{"compound": "Cu3Au-type VPt3", "lab value": "saturation moment per atom 0.025 μB (4.2 K, high-field magnetization to 150 kOe)", "method": "r²SCAN", "net spin moment [μ_B/atom]": 0.35}
{"compound": "Pd2NiGa", "space_group": "P4/mmm", "method": "OFR2", "net spin moment [μ_B/atom]": 0.17}